Simulation summary

compound & symmetry & case & expt. & theory & remark & volume per atom [Å³ per atom] \\
\hline
Ni₆N & P3̄1m, No. 162 & - & - & DFT-PBEsol & - & 10 \\
Ta₅Pd₂ & I4/mmm, No. 139 & +2.4% strain applied along the [100] axis & - & EAM (force field) & - & 18 \\
ordered SrAgBiSe₁.₅S₁.₅ & Pm, No. 6 & - & - & DFT-PBEsol & - & 25 \\
Ba₂WCuO₆ & I4/mmm, No. 139 & - & Ba2WCuO6 (I4/m): volume 13.37 Å³/atom (diffraction) & DFT-PBEsol & - & 13 \\
Hf₄Ag₃PdCu₄ & Fmm2, No. 42 & - & - & PET-MAD-S 1.6 (machine-learned potential) & - & 17 \\
Be₃HgTe₄ & P4̄3m, No. 215 & - & - & GFN1-xTB (tight binding) & - & 24 \\
CdI2-type SiS₂ & P3̄m1, No. 164 & - & SiS2 (I-42d): volume 21.34 Å³/atom (diffraction) & rev-vdW-DF2 & - & 18 \\
ZrSn₂S₂Se₄ & Cm, No. 8 & - & - & optPBE-vdW & - & 27 \\
NbPt & Pm3̄m, No. 221 & - & - & PET-OMAD-S (machine-learned potential) & - & 17 \\
rock-salt YN & Fm-3m & -1.6% biaxial strain in the (110) plane & unstrained YN (Fm-3m): volume 14.65 Å³/atom (diffraction) & SOGGA & - & 14 \\
AlMo₃ & Immm, No. 71 & - & - & DFT-PBEsol & - & 15 \\
MnCoNi₂ & Pmmm, No. 47 & (001) in-plane biaxial strain of -1.5% & - & DFT-PBEsol & - & 10 \\
HfNi4Li & F-43m & - & - & DFT-r2SCAN & - & 12 \\
Pb2Cd2SnS5 & I4mm & -1% biaxial strain in the (110) plane & - & PET-OMAD-S (machine-learned potential) & - & 23 \\
HgScAu & P6₃/mmc, No. 194 & - & - & MACE-MPA-0 (machine-learned potential) & - & 20 \\
Zr₅Ge₃ & P6₃/mcm, No. 193 & (0001) in-plane biaxial strain of +2% & - & DFT-PBEsol & - & 20 \\
ilmenite-type ZnTiO3 & R-3 & -1% uniaxial strain along [0001] & - & DFT-PBEsol & - & 10 \\
Rb₃K₂AuSb₂ & R3̄m, No. 166 & - & - & DFT-HSE06 & - & 39 \\
Nb2Co3Si & P63/mmc & - & - & DFT-PBEsol & - & 12 \\
Ca3ScAu4 & P4/mmm & -3% biaxial strain in the (001) plane & - & PET-MAD-S 1.6 (machine-learned potential) & - & 22 \\
Sn₂Ge₂C₃ & R3m, No. 160 & - & - & DFT-PBEsol & - & 16 \\
BaCoGa₆ & P4/mmm, No. 123 & - & - & SG4 & - & 19 \\
CaMnAsH & P4/nmm, No. 129 & under 15 GPa pressure & - & DFT-PBEsol & - & 12 \\
Ag & Fm3̄m, No. 225 & (111) in-plane biaxial strain of +0.75% & unstrained Ag (Fm-3m): volume 17.06 Å³/atom (diffraction) & DFT-PBEsol & doubtful: the k-mesh, or the interpolation on it, may be too coarse & 17 \\